First-principles data

PBEsol gives GaAl₄As₅ [Cm] a formation energy from the elements of -0.41 eV atom⁻¹. PBE predicts that RbLiSn₂Cl₆ [P4/mmm] (at 3 gigapascals) has a lattice parameter a of 5.364 angstrom, a cell length c of 10.80 angstrom, a D_calc of 2.900 g/cm³, an avg. NN distance r_NN of 2.888 angstrom and an avg. NN distance at the Sn site (6 neighbors) of 2.692 angstrom. PET-OMAD-S (machine-learned potential) gives MoN [I4/mmm] (remark: doubtful: it includes the strain energy of another functional's geometry) a relative energy E_rel (reference: P63mc structure) of 280.8 meV atom⁻¹. rSCAN predicts that TiTaRuCo [P4mm] has a magnetic moment per atom of 0.44 μ_B/atom. PBE gives TaSi₇C₈ [R3m] (+0.8% [0001] uniaxial strain) an avg. transverse strain ε_T of -0.099 %. LDA predicts that TaMoS3Se [P3m1] has a density of states within about 0.2 eV of the Fermi energy of 0.416 states/eV per atom. PBEsol predicts that PbSnO3 [Amm2] has a computed VBM–CBM gap of 0.78 eV. Experiment gives PbSnO3 (Fd-3m) a band gap of 2.8 eV (powder, UV-vis diffuse reflectance). PBE0@PBE gives In₂SeS [P-6m2] (+0.75% isotropic strain within the (0001) plane) a computed VBM–CBM gap of 1.70 eV. GW (G0W0 from PBE) predicts that wurtzite magnesium telluride [P6₃mc] (+1.6% isotropic strain within the (11-20) plane) has a computed VBM–CBM gap of 3.37 eV. In the lab, unstrained MgTe (β, wurtzite, P63mc) shows a band gap of 3.49 eV (direct). CHGNet 0.3.0 (machine-learned potential) predicts that rutile-type manganese(II) fluoride has a bulk modulus B of 61 GPa. In experiments on it, the bulk modulus is 87.99 GPa (rutile, 298 K, adiabatic, Hill average from single-crystal elastic constants, resonance). PBE gives CrMnV₂O₈ [C2/m] a V/N of 12.1 Å³ per atom. PBE predicts that zinc-blende tin carbide (at 12 gigapascals) has a computed direct gap E_g,dir of 1.118 eV.